Simulation summary

According to r2SCAN+rVV10, AgAuKP$_3$ in Cc, monoclinic has a crystallographic density D$_x$ of 5.74 g/cc, a formation energy ΔE$_{cp}$ relative to the most competing phases of 60 meV per atom and a cohesive energy of 3.35 eV atom⁻¹.
At the r2SCAN level, Hg$_2$S$_4$Sn in I-4, tetragonal shows a cell volume per atom of 26 Å³ per atom.
According to r2SCAN+U, δ-aluminium oxide hydroxide in Pmn2$_1$, orthorhombic has a crystallographic density D$_x$ of 3.53 g/cc and a formation energy ΔE$_{cp}$ relative to the most competing phases of 26 meV per atom. Experimentally, AlO(OH) (Pmn21) has a density of 3.533 g/cm³ (δ).
At the r2SCAN+rVV10 level, 2H-NbSe2 in P63/mmc shows a cell volume per atom of 22 Å³ per atom. In experiments on it, the volume is 21.44 Å³/atom (diffraction).
At the PBEsol+DMFT at 600 K with a fixed double counting level, MnSi$_3$Ti$_4$ in I4/mcm, tetragonal (double counting: fixed, kelvin: 600) shows a magnetic-ion character at the poorer band edge in DMFT, set to 0 if gapless or if a wide band determines the gap of 0.0 %.
According to r2SCAN+U, As$_7$Li$_8$O$_{40}$V$_9$ in P1, triclinic (remark: the magnetic order is undecided) has a maximum local magnetic moment of 0.74 μ_B and a spontaneous magnetization of 0.13 T.
According to r2SCAN+U, TiTaO4 in I41md has a formation enthalpy of -3.2 eV atom⁻¹.
According to r2SCAN, harmonic, Os2VAl in Fm-3m has a lowest optical phonon frequency ω$_{opt}$(Γ) in r2SCAN (< 0 if imaginary) of 200 cm⁻¹, a maximum Γ-point phonon frequency ω$_{max}$ (r²SCAN, no non-analytic term correction) of 356 cm⁻¹, a softest cell-doubling zone-boundary phonon in r2SCAN (imaginary frequencies given as negative) of 123 cm⁻¹, a phonon ω$_{min}$ (r2SCAN, negative if imaginary, else 0) of 0 cm⁻¹, a highest r2SCAN phonon frequency of 415 cm⁻¹ and a phonon DOS centroid (r2SCAN) of 225 cm⁻¹.
According to HSE06, BaH$_2$ (barium dihydride) in P4$_2$/mnm, tetragonal has a calculated electronic band gap of 3.0 eV.
At the the RPA on formation and cohesion (on PBEsol's orbitals) level, Al$_3$TcZr$_2$ in P6$_3$/mmc, hexagonal shows a RPA cohesive energy of 5.30 eV atom⁻¹.
According to r2SCAN, LiMn2GeN in P4/mmm has a calculated electronic band gap of 0.0 eV.
At the r2SCAN+U level, AuVF7 in P1 shows a crystallographic density D$_x$ of 4.67 g/cc and a formation energy ΔE$_{cp}$ relative to the most competing phases of 50 meV per atom.